Simulation summary

trigonal aluminum thorium nitride Al2Th4N3 in P-3m1, trigonal
functional: PBEsol
bulk modulus K: 111 GPa

TeSe5 in C2
functional: r2SCAN+rVV10
bulk modulus K: 22 GPa

HgSc2HfS6 in I41/amd
functional: r2SCAN
bulk modulus K: 58 GPa

triclinic lanthanum beryllium hydride LaBe3H9 in P1, triclinic
functional: r2SCAN
bulk modulus K: 34 GPa

trigonal calcium niobium oxide Ca4Nb2O9 in P-3c1, trigonal
functional: r2SCAN
bulk modulus K: 126 GPa

cubic HfCo15Ga16 intermetallic in Fm-3m, cubic
functional: r2SCAN
bulk modulus K: 173 GPa

monoclinic iron tantalum oxide FeTaO4 in P2/c, monoclinic
functional: r2SCAN+U
bulk modulus K: 211 GPa

tetragonal Ti3CuAu2 intermetallic in P4/nmm, tetragonal
functional: r2SCAN
bulk modulus K: 152 GPa

Pb7EuTh8Cl48 in P-3
functional: r2SCAN+rVV10
bulk modulus K: 20 GPa

orthorhombic iron titanium oxide FeTi11O24 in Immm, orthorhombic
functional: r2SCAN+U
bulk modulus K: 226 GPa

Ca3LaAs3 in R3c
functional: r2SCAN+rVV10
bulk modulus K: 52 GPa

monoclinic gadolinium ruthenium tantalum oxide Gd8RuTa7O32 in C2, monoclinic
functional: r2SCAN
bulk modulus K: 157 GPa

Ac3Pd12ThS16 in Fm-3
functional: r2SCAN
bulk modulus K: 106 GPa

orthorhombic magnesium aluminum boride Mg2AlB2 in Cmmm, orthorhombic
functional: r2SCAN
bulk modulus K: 96 GPa

triclinic vanadium oxide V5O12 in P-1, triclinic
functional: r2SCAN+U
bulk modulus K: 41 GPa

cubic Ta7W intermetallic in Pm-3, cubic
functional: r2SCAN+rVV10
bulk modulus K: 220 GPa

hexagonal cesium titanium tantalum sulfide CsTi2TaS6 in P63/mcm, hexagonal
functional: r2SCAN
bulk modulus K: 33 GPa

tetragonal titanium osmium germanide Ti3Os5Ge2 in I4/m, tetragonal
functional: r2SCAN
bulk modulus K: 274 GPa

tetragonal cadmium titanium selenide Cd14TiSe16 in P-421m, tetragonal
functional: r2SCAN+rVV10
bulk modulus K: 46 GPa

cubic IrPS in P213, cubic
functional: r2SCAN+rVV10
bulk modulus K: 210 GPa

orthorhombic platinum cadmium aluminum silicide Pt5Cd2AlSi7 in Cmm2, orthorhombic
functional: r2SCAN
bulk modulus K: 146 GPa

NaSr4Ni6Zn2Si in P-3m1
functional: r2SCAN+rVV10
bulk modulus K: 40 GPa

triclinic NdTiSbO6 in P-1, triclinic
functional: r2SCAN
bulk modulus K: 130 GPa

trigonal lithium niobium fluoride Li2NbF6 in P-31m, trigonal
functional: r2SCAN
bulk modulus K: 64 GPa

Ni3SiO5 in C2/m
functional: r2SCAN+U
bulk modulus K: 179 GPa

tetragonal Ti2Ru2Au2Al intermetallic in I4/mmm, tetragonal
functional: r2SCAN
bulk modulus K: 200 GPa

monoclinic W3Ni4Pt2 intermetallic in P21/m, monoclinic
functional: r2SCAN
bulk modulus K: 288 GPa

orthorhombic Tc5CoIr2 intermetallic in Amm2, orthorhombic
functional: r2SCAN
bulk modulus K: 320 GPa

orthorhombic magnesium iron oxide MgFe2O4 in C2221, orthorhombic
functional: r2SCAN
bulk modulus K: 183 GPa
experiment: MgFe2O4 (inverse spinel, Fd-3m): bulk modulus 182 GPa (powder)

Sb4Si3O12 in I-43d
functional: r2SCAN
bulk modulus K: 37 GPa

orthorhombic strontium beryllium oxide Sr3BeO4 in Pnma, orthorhombic
functional: r2SCAN+rVV10
bulk modulus K: 99 GPa

BeIn2O4 in Pnma
functional: r2SCAN
bulk modulus K: 178 GPa